Computed values

When Cd₆MnO₈ (Fm-3m) is calculated with hybrid DFT (HSE06) (remark: with a line 91% as strong at 222 cm⁻¹), the frequency of the strongest infrared line in HSE06 is 460 cm⁻¹.

We ran G₀W₀@r²SCAN on Zr₃InN (Cmcm) and found that its lifetime of electrons at 2 eV by G0W0 is 5.6 fs, its inelastic mean free path of electrons at 2 eV by G0W0 is 1.8 nm, its inelastic mean free path of electrons at 5 eV by G0W0 is 0.4 nm, its lifetime of holes at 2 eV by G0W0 is 4.1 fs and its inelastic mean free path of holes at 2 eV by G0W0 is 1.0 nm.

When β-Zn2P2O7 (C2/m) is calculated with DFT (r2SCAN), the density is 4.28 g/cm³, the energy above competing phases is 10 meV/atom and the cohesive energy is 4.87 eV/atom. In experiments on Zn2P2O7 (α, C2/c), the density is 4.1 g/cm³ (directly measured density).

When a PrRh₆Ge₄(50-52) slab (P-6m2) is calculated with DFT (r2SCAN), the surface energy is 1.75 J/m².

When SrLaTa₂O₃N₃ (Cm) (temperature: 300) is calculated with DFT (r2SCAN), the lattice thermal conductivity in its best direction at 300 K by the Boltzmann equation in r2SCAN is 5.04 W/(m K), the mean lattice thermal conductivity with one isotope of each element at 300 K by the Boltzmann equation in r2SCAN is 4.56 W/(m K), the share of the heat-carrying phonons' scattering that is by four-phonon collisions at 300 K by the Boltzmann equation in r2SCAN is 8.4 %, the free path beyond which half of the heat is carried at 300 K by the Boltzmann equation in r2SCAN is 11.7 nm, the lattice thermal conductivity along a at 300 K by the Boltzmann equation in r2SCAN is 4.29 W/(m K) and the lattice thermal conductivity along b at 300 K by the Boltzmann equation in r2SCAN is 4.97 W/(m K).

We ran DFT (r2SCAN) on Sc3Co4P4 (Immm) and found that its bulk modulus is 163 GPa.

We ran DFT-PBEsol on BaMg3Hg2 (C2/m) and found that its resistivity at 300 K is 48.5 μΩ cm.

We ran DFT (r2SCAN) on La₂CoMnO₆ (lanthanum cobalt manganite) (C2/m) (remark: with a line 85% as strong at 553 cm⁻¹) and found that its strongest infrared line is 414 cm⁻¹.

We ran r²SCAN+rVV10 on calcite-type magnesium carbonate and found that its volume is 9.2 Å³ per atom. As measured, it has a volume of 9.32 Å³/atom (diffraction).

When a (110)-oriented surface of AlOF (aluminum oxyfluoride) (Pnma) is calculated with r²SCAN+rVV10, the surface energy is 1.44 J/m².

We ran r²SCAN+rVV10 on RhBO₃ (R-3c) and found that its density is 6.01 g/cm³, its energy above competing phases is -40 meV/atom and its cohesive energy is 5.94 eV/atom.

When Mg₃ZnS₄ (Pmn2₁) is calculated with a calculation of effective masses (r²SCAN on HSE06's structure, without spin-orbit coupling), the density-of-states mass of the electrons is 0.27 mₑ, the density-of-states mass of the holes is 1.69 mₑ, the mean hole mass is 1.31 mₑ, the electrons' least distance to the next band, among the states near their edge is 0.86 eV, the electron mass in the lightest direction is 0.26 mₑ and the electron mass in the heaviest direction is 0.29 mₑ.

When an In₄AsP₃(111) slab (Amm2) is calculated with DFT (r2SCAN), the surface energy is 0.83 J/m².

When a Cu₂MgO₄(001) slab (I4₁/amd) is calculated with r²SCAN+U, the ionization potential is 6.07 eV.

When a (011)-oriented surface of CBr₃F (tribromofluoromethane) (Pnma) is calculated with r²SCAN+rVV10, the surface energy is 0.11 J/m².

We ran hybrid DFT (HSE06) on ZnS (zinc sulfide) (R3m) and found that its calculated least direct gap is 3.44 eV. As measured, ZnS (sphalerite, F-43m) has a band gap of 3.6 eV.

When YRh2Zn3 (P6/mmm) is calculated with DFT (r2SCAN), the energy of formation is -0.59 eV per atom.

When Gd₂Ni₂O₅ (P4/mmm) is calculated with r²SCAN+U, the largest atomic moment is 6.96 μB, the magnetisation is 0.00 T and the lead of parallel spins over the best other order is -92 meV per magnetic atom.

We ran Boltzmann equation in r²SCAN+rVV10 on NaGeSbO5 (C2/c) and found that its share of the lattice thermal conductivity that is tunnelling between modes at 300 K by the Boltzmann equation in r2SCAN is 13.12 %, its ratio of the best direction's lattice thermal conductivity to the worst's at 300 K by the Boltzmann equation in r2SCAN is 1.60, its lattice thermal conductivity in its worst direction at 300 K by the Boltzmann equation in r2SCAN is 2.85 W/(m K), its mean width of the phonons, as a share of their frequency, at 300 K by the Boltzmann equation in r2SCAN is 3.70 % and its mean lattice thermal conductivity in r2SCAN with dispersion forces at 300 K is 3.56 W/(m K).

When Mg₂Cd₅In₅ (C2/m) is calculated with DFT (r2SCAN), the logarithmic mean energy of the phonons that couple in r2SCAN is 6.5 meV, the London penetration depth without defects in r2SCAN is 32 nm, the coherence length without defects in r2SCAN is 478 nm, the spread of the superconducting gap over the Fermi surface in r2SCAN is 25 % and the product of λ and the phonons' mean square energy in r2SCAN is 67 meV².

We ran DFT (r2SCAN) on V-phase Ti₄Ni₄Si₇ and found that its energy of formation is -0.72 eV per atom.

When Sc2TiO5 (Pnma) is calculated with DFT (r2SCAN), the static permittivity is 25.2.

We ran r²SCAN+rVV10 on NbMoC (Fdd2) and found that its bulk modulus is 278 GPa.

When scheelite-type rubidium perrhenate is calculated with HSE06, with r²SCAN's spin-orbit correction, the calculated band gap in the photodiode is 5.78 eV.

When BaAg₆Ge₂ (P4/mmm) is calculated with r²SCAN+rVV10, the net moment is 0.00 μB per atom.

When a CaHo₂ZrN₄(010) slab (Fmm2) is calculated with DFT (r2SCAN), the surface energy is 1.21 J/m².

We ran r²SCAN+rVV10 on TaMo₂O₆ (P4₂/mnm) and found that its volume is 11.5 Å³ per atom.

When Zr5AlSn2 (I4/mcm) (wavelength: 633, thickness: 10) is calculated with DFT-PBEsol, the yellowness b* is 1, the chroma C* is 1, the share of sunlight that a flat surface absorbs is 46 %, the transmittance of daylight through a film 10 nm thick is 27 %, the width of the hyperbolic range of photon energy is 0.00 eV and the contrast of the reflectance between polarisations at 633 nm is 5 points.

We ran Boltzmann equation in the hybrid HSE06 on θ-alumina (C2/m) (temperature: 300) and found that its mean lattice thermal conductivity at 300 K by the Boltzmann equation in HSE06 is 36.92 W/(m K), its lattice thermal conductivity in its worst direction at 300 K by the Boltzmann equation in HSE06 is 27.44 W/(m K), its ratio of the best direction's lattice thermal conductivity to the worst's at 300 K by the Boltzmann equation in HSE06 is 1.78, its mean width of the phonons, as a share of their frequency, at 300 K by the Boltzmann equation in HSE06 is 0.73 % and its share of the lattice thermal conductivity that is tunnelling between modes at 300 K by the Boltzmann equation in HSE06 is 1.22 %. In the lab, Al2O3 (α, R-3c) shows a thermal conductivity of 30 W/(m K) (298 K).

When a La₂Cu₂Sn(301) slab (P4/mbm) is calculated with DFT (r2SCAN), the work function is 3.02 eV.

When Th₂Sb₃Se (P4mm) is calculated with Eliashberg theory (on r²SCAN's linear response, with PBEsol's spin-orbit correction), the Sommerfeld coefficient γ in r2SCAN, with any correction for spin-orbit coupling is 4.04 mJ/(mol K²), the superconducting temperature by anisotropic Eliashberg theory in r2SCAN, with any correction for spin-orbit coupling is 0.0 K, the electron-phonon coupling λ is 0.25, the superconducting temperature by isotropic Eliashberg theory is 0.0 K, the product of λ and the phonons' mean square energy in r2SCAN, with any correction for spin-orbit coupling is 45 meV² and the logarithmic mean energy of the phonons that couple in r2SCAN, with any correction for spin-orbit coupling is 11.9 meV.

When Sr₃Ga₂O₆ (I4/mmm) is calculated with hybrid DFT (HSE06), the volume is 13.6 Å³ per atom.